antiperovskite La3AlN: calculated and measured properties

Lattice constant a. In the lab it is 5.095 Å (X-ray powder diffraction), 5.09 Å (X-ray diffraction) and 5.07 Å (cubic, nitrogen-deficient). Calculations give 5.1 Å with DFT (r2SCAN) and 5.027 Å with DFT (PBEsol).